Ba$_8$Sr$_{23}$TiO$_{32}$ (No. 47) by PBE0 -> calculated band gap 2.2 eV
Ba$_2$Ni$_5$Ge$_4$ (No. 12) by r2SCAN+rVV10 -> calculated band gap 0.0 eV
RbLiSe (No. 129) by HSE06 -> calculated band gap 3.3 eV
Tl2SnAs2S6 (P-3) by r2SCAN+rVV10 -> calculated band gap 1.2 eV; vs experimental value: band gap 1.68 eV (powder, diffuse reflectance)
chalcopyrite CuBS$_2$ by DD-r2SCANH with spin-orbit coupling -> calculated band gap 2.8 eV; vs experimental value: optical gap 3.61 eV (at an unstated temperature, by diffuse reflectance, on a powder)
LiInGe2O6 (Pbca) by HSE06 -> calculated band gap 4.6 eV
Cu$_{16}$Cd$_7$BeSi$_8$S$_{32}$ (No. 8) by HSE06 -> calculated band gap 2.4 eV
PrSeBr (No. 14) by HSE06 (remark: 4f levels left out) -> calculated band gap 3.0 eV
ScPt2Cu (P4/mmm) by r2SCAN -> calculated band gap 0.0 eV
PdZn$_{15}$Sn$_{16}$Sb$_{32}$ (No. 81) by HSEsol -> calculated band gap 0.0 eV
Bi$_2$TeS$_2$ (No. 160) by QSGW -> calculated band gap 1.4 eV
KCu$_7$P$_{16}$ (No. 1) by DD-r2SCANH with spin-orbit coupling -> calculated band gap 1.0 eV